First-principles data

formula; symmetry; expt.; theory; incompressibility [GPa]
monoclinic Tc3SnCu3CaO12; P2_1/m, No. 11; -; r2SCAN+U; 221
cubic Be4N2Se; Fd-3m, No. 227; -; r2SCAN; 165
monoclinic Y2CaTe4; P2/m, No. 10; -; r2SCAN+rVV10; 37
tetragonal BeV4B4; I4/mmm, No. 139; -; r2SCAN; 250
orthorhombic IrFeY; Cmcm, No. 63; -; r2SCAN; 146
orthorhombic MnTiGe2; Pbam, No. 55; -; r2SCAN; 114
tetragonal Ba2Sb; I4/mmm, No. 139; -; r2SCAN+rVV10; 25
hexagonal AlNiLa3Se7; P6_3, No. 173; -; r2SCAN; 50
Co7Ge; Cmcm; -; r2SCAN; 191
orthorhombic FeMnBO4; Pnma, No. 62; -; r2SCAN+U; 159
monoclinic Mn8Pr4GeSi3C4; Pm, No. 6; -; PBEsol; 136
MgNiSi2O6; P21/c; -; r2SCAN+U; 128
tetragonal Ga4Co3Mn; I4/mmm, No. 139; -; r2SCAN; 132
orthorhombic Al2Mn3B3; Cmcm, No. 63; -; r2SCAN; 134
rhombohedral MoLaN3; R3c, No. 161; -; r2SCAN; 151
cubic FeTi3N; Pm-3m, No. 221; -; r2SCAN; 178
Mn2Co4B3; Pmma; -; r2SCAN; 229
Be2AlO2N; P3m1; -; r2SCAN; 237
Nb2V4CrMnSiB4; P4/mcc; -; r2SCAN; 238
orthorhombic V2O3; Ibca, No. 73; V2O3 (R-3c): bulk modulus = 197 GPa (powder, synchrotron X-ray diffraction in helium to 18.9 GPa); r2SCAN+U; 213
monoclinic NdS2; P2_1/c, No. 14; -; r2SCAN+rVV10; 84
monoclinic AlPO4; Cc, No. 9; AlPO4 (berlinite, P3121): bulk modulus = 29.3 GPa (298 K, adiabatic, constant electric field); r2SCAN; 36
Co4Pt4Ga; I4/mmm; -; r2SCAN; 219
hexagonal Ir2U; P6_3/mmc, No. 194; -; r2SCAN; 214